Tl$_{4}$BaTe$_{7}$ [C2] by r²SCAN+rVV10 -> mean atomic volume 36.5 A^3/atom
Hg9Al2Ge4F24 [P-3] by r²SCAN+D4 -> b* 4, lowest plasma energy E$_{p}$ over electric-field directions 0.01 eV, intermediate-to-maximum principal plasma frequency ratio 1, solar absorption efficiency of a flat surface 37 %, plasmonic figure of merit −ε′/ε″ at 633 nm 5.02, optical reflectance for 633 nm light 63 %
KSr$_{3}$Ti$_{2}$Ta$_{2}$O$_{12}$ [P$\bar{4}$m2], (210) facet by DFT-r2SCAN -> surface energy σ 1.40 J/m^2
sillimanite (Al2SiO5) [Pnma], temperature: 300 by Boltzmann equation in PET-MAD, on a structure that the potential relaxed and DFT didn't -> MLIP-BTE fraction of phonon thermal conductivity arising from intermode tunneling at 300 K 4.67 %, 4-phonon scattering normalised by total scattering for heat-transporting modes at 300 K (phonon Boltzmann equation, MLFF) 6.4 %, phonon mean free path at which the normalized cumulative κ$_{L}$ reaches 0.5 (BTE with an MLFF, T = 300 K) 42.3 nm, aa component of the lattice thermal conductivity tensor at 300 K (phonon Boltzmann equation, ML interatomic potential) 14.29 W/m-K, lattice thermal conductivity along the b axis at 300 K from the Boltzmann transport equation with a machine-learning potential 13.99 W/m-K, lattice thermal conductivity along the c axis at 300 K (BTE, MLIP) 24.78 W/m-K [experimental value: thermal conductivity = 10.8 W/(m K) (polycrystal, 97% dense, 308 K, steady-state), thermal conductivity = 9.1 W/(m K) (sillimanite, 293 K)]
Sc$_{4}$S$_{3}$ [R$\bar{3}$m] by DFT-r2SCAN -> E$_{f}$ -1.79 eV atom⁻¹
Rh$_{2}$O$_{3}$ (dirhodium trioxide) [R$\bar{3}$c] by DFT-r2SCAN -> calculated minimum vertical gap between the valence and conduction bands 1.20 eV [experimental value: Rh2O3 (III, Pbca): band gap = 1.2 eV]
Mg30NiCrO32 [P4/mmm] by r²SCAN+U (remark: the magnetic order is undecided) -> net magnetization 0.09 μB per atom
r-boron nitride, temperature: 300, carriers: holes, doping: 19 by DFT-r2SCAN -> effective polar phonon energy 138 meV, P-wave modulus (AMSET input) 255 GPa